Computed values

Task: estimate the r2SCAN meta-GGA result for S1 Se1 W1 in P6̄m2, hexagonal.
Answer: calculated energy band gap 0.89 eV
Experiment gives S1 Se1 W1 (P3m1) an optical gap of 1.89 eV (film, 1 layer, 4 K, reflectance contrast and photoluminescence).

Task: estimate the HSE06 hybrid DFT result for C2 Ge1 Pb1 in P3m1, trigonal.
Answer: calculated energy band gap 0.94 eV

Q: What does HSE06 hybrid DFT give for tetragonal perovskite PbVO₃?
A: The calculated energy band gap is 2.44 eV.

Q: What does DFT (PBE) give for Ag1 Cu1 In1 in P3m1, trigonal?
A: The calculated energy band gap is 0.00 eV.

Task: estimate the MS2 result for Re1 S1 Te3 V1 in P3m1, trigonal.
Answer: calculated energy band gap 0.00 eV

Q: What does HSE06 hybrid DFT give for MgZnNF in P-6m2 (-1% biaxial strain in the (0001) plane)?
A: The calculated energy band gap is 1.01 eV.

Q: What does HSE06@PBE give for Ge1 O6 Si2 in C222, orthorhombic (at 3 GPa)?
A: The calculated energy band gap is 6.70 eV.

Task: estimate the DFT (PBE) result for Al2 As3 Ga1 in I4̄m2, tetragonal.
Answer: calculated energy band gap 1.07 eV

Q: What does HSE06 hybrid DFT give for S1 Se1 Ti1 in P3m1, trigonal (at the lattice parameters of SnSSe)?
A: The calculated energy band gap is 0.95 eV.

Task: estimate the HSE06@PBE result for wurtzite CdSe in P6₃mc, hexagonal (uniaxial strain ε = -1% along [0001]).
Answer: calculated energy band gap 1.33 eV
In the lab, unstrained CdSe (wurtzite, P63mc) shows a band gap of 1.73 eV (at Γ).

Q: What does rev-vdW-DF2 give for Hf1 Pt1 Si2 in Pmn2₁, orthorhombic (-1.2% isotropic strain within the (001) plane)?
A: The calculated energy band gap is 0.00 eV.

Q: What does HSE06 hybrid DFT give for a sheet of CoPS4?
A: The calculated energy band gap is 2.17 eV.

Task: estimate the DFT (PBE) result for Hf1 O8 Ti1 Zr2 in I4̄2m, tetragonal.
Answer: calculated energy band gap 3.42 eV

Task: estimate the DFT (PBEsol) result for Hf2 S7 Se1 Ti2 in Cm, monoclinic (remark: doubtful: the gap is so narrow that the bands may be crossed or inverted).
Answer: calculated energy band gap 0.10 eV

Task: estimate the r2SCAN meta-GGA result for LiTaO3 in R-3c (+1% uniaxial strain along [0001]).
Answer: calculated energy band gap 3.75 eV
As measured, unstrained LiTaO3 (R3c) has a band gap of 4.7 eV.

Task: estimate the DFT-LDA result for Ag1 Al3 in C2/m, monoclinic ((001) biaxial strain, ε_∥ = +1.6%, ε_⊥ = 0).
Answer: calculated energy band gap 0.00 eV

Q: What does PBEsol0 give for Ga4Te2SeS in P3m1 (-1.2% biaxial strain in the (0001) plane)?
A: The calculated energy band gap is 1.64 eV.

Q: What does DFT (PBEsol) give for a sheet of Au1 Br1?
A: The calculated energy band gap is 1.99 eV.

Task: estimate the HSE06@PBE result for C1 F1 K3 O3 in R3̄c, rhombohedral.
Answer: calculated energy band gap 5.66 eV

Task: estimate the revPBE result for O6 Pb2 Sn1 Zr1 in P4mm, tetragonal (at 7.5 GPa).
Answer: calculated energy band gap 2.50 eV

Q: What does GLLB-SC give for Hf1 O4 Zr1 in Pmmn, orthorhombic ((001) biaxial strain, ε_∥ = +1.5%, ε_⊥ = 0)?
A: The calculated energy band gap is 7.06 eV.

Q: What does DFT (PBE) give for Al2ScTaO7 in Cmmm?
A: The calculated energy band gap is 1.99 eV.

Task: estimate the revPBE+D3(BJ) result for fcc Ag (+2% strain along the [001] axis, no transverse cell relaxation).
Answer: calculated energy band gap 0.00 eV
As measured, unstrained Ag (Fm-3m) has a band gap of 0 eV (a metal, no gap).

Q: What does revPBE give for Nb1 P1 in I4₁md, tetragonal (-1% isotropic strain within the (001) plane)?
A: The calculated energy band gap is 0.00 eV.
Experiment gives unstrained Nb1 P1 (I41md) a band gap of 0 eV (a metal, no gap).

Task: estimate the GFN1-xTB (tight binding) result for GeSi2N4 in P21/m (+2% uniaxial strain along [010], other dimensions held).
Answer: calculated energy band gap 3.54 eV

Q: What does HSE06@PBE give for MgCdTe2 in P3m1?
A: The calculated energy band gap is 1.93 eV.

Q: What does DFT-LDA give for Mg6Zn2Te7Se in Imm2 (-1.5% biaxial strain in the (001) plane)?
A: The calculated energy band gap is 0.36 eV.

Task: estimate the DFT (PBEsol) result for Ag3 O4 V1 in P1̄, triclinic ((001) biaxial strain, ε_∥ = +3%, ε_⊥ = 0) (remark: doubtful: it relaxed to a cell whose proportions differ from the given one's by over 8%).
Answer: calculated energy band gap 0.97 eV

Q: What does DFT (PBEsol) give for K1 Li1 S3 Zr1 in Cmcm, orthorhombic?
A: The calculated energy band gap is 1.27 eV.

Q: What does DFT (PBE) give for As1 Au2 Li2 Sb3 Sn2 in Fmm2, orthorhombic?
A: The calculated energy band gap is 0.00 eV.

Q: What does DFT (PBEsol) give for Hg1 S2 Zn1 in P3m1, trigonal?
A: The calculated energy band gap is 0.26 eV.

Q: What does PBE0 give for Pb2 S2 Se1 Sn1 in I4mm, tetragonal (uniaxial strain ε = +1.5% along [100])?
A: The calculated energy band gap is 0.00 eV.